First-principles data

Au2Sb (space group P63/mmc), (11-20) surface, 4.2 Å film | PBEsol | surface energy: 0.61 J/m²
1T-NbTe$_{2}$ | LDA | volume: 24.9 Å³ per atom [measured: NbTe2 (C2/m): volume = 26.20 Å³/atom (diffraction)]
Sc4IrCoNi2 (space group R-3m), (11-20) surface, 4.4 Å film | BLYP (remark: doubtful: it includes the strain energy of another functional's geometry) | surface energy: 1.20 J/m²
VSiC$_{2}$ (space group P3m1), neutral point defect Vac$_\text{C}$ (site 4 of 6), 48 atoms per supercell, pure elements as reference | SevenNet-0 (machine-learned potential) | defect formation energy: 1.13 eV
Mg$_{4}$La$_{4}$Bi$_{3}$SbO$_{2}$ (space group Amm2) | MACE-MPA-0 (machine-learned potential) | energy of formation: -1.31 eV per atom
Ti4CP2N (space group P-3m1) | r2SCAN | lattice constant a: 3.173 Å | lattice constant c: 11.34 Å | density: 4.690 g/cm³ | mean distance to the nearest neighbour: 2.240 Å | shortest distance between two atoms: 2.147 Å
HfZrCoNi (space group Amm2) | r2SCAN | density of states within about 0.2 eV of the Fermi level: 0.790 states/eV per atom | mean Fermi velocity: 2.961 10⁵ m/s
SrNi2Al9 (space group P6/mmm), neutral Al vacancy (10-fold site), 24-atom cell, from the pure elements | WC (remark: doubtful: it includes the strain energy of another functional's geometry) | defect formation energy: 1.07 eV
Na2AgPO4 (space group I-42m) | PBEsol | mean electron mass: 0.46 electron masses
Cu2ZnSnS4 (space group I-4), Ni substituting for Zn, 1 in 4 | r²SCAN+rVV10 | net spin moment of the cell: 2 μB | largest spin moment on one atom: 1.102 μB
Y$_{3}$Sn$_{7}$ (space group Cmmm) | r²SCAN+SOC (remark: doubtful: it includes the strain energy of another functional's geometry) | energy of formation: -0.57 eV per atom
PtNi4 (space group I4/m), (110) surface, 8.0 Å film | rMS-RPBEl (remark: doubtful: it includes the strain energy of another functional's geometry) | surface energy: 2.36 J/m²
RhNbO$_{4}$(110) slab (space group I4$_{1}$md), 11.9 Å thick film | r2SCAN | ionization potential: 6.67 eV
Sr$_{2}$Cu$_{3}$ZnSn$_{4}$ (space group P$\bar{4}$m2) | HSE06 | density of states within about 0.4 eV of the Fermi level: 0.298 states/eV per atom
Ti$_{3}$CoZn$_{2}$ (space group P4/mmm) | r2SCAN | density of states within about 0.2 eV of the Fermi level: 0.714 states/eV per atom
IrAsTe (space group Pmn21), neutral Ir vacancy, 24-atom cell, from the pure elements | vdW-DF-cx (remark: doubtful: it includes the strain energy of another functional's geometry) | defect formation energy: 2.79 eV